Calculated properties

## GeSn8C (space group R3m)
r²SCAN results
calculated energy band gap: 0.00 eV

## In4Al2PSb5 (space group P3m1, #156), under biaxial strain of +3% in the (0001) plane
r2SCANh results
calculated energy band gap: 0.17 eV

## indium sesquioxide (space group R-3, #148), applied [11-20]–[1-100] shear of +1.5%
HSE06 results
calculated energy band gap: 2.73 eV
experimental value: unstrained In2O3 (Ia-3): band gap = 2.7 eV (300 K, indirect)

## TiIrSb (space group F-43m, #216), constrained to the TiIrBi lattice
MGGAC results
calculated energy band gap: 1.08 eV
experimental value: unstrained TiIrSb (F-43m): optical gap = 2.4 eV (diffuse reflectance)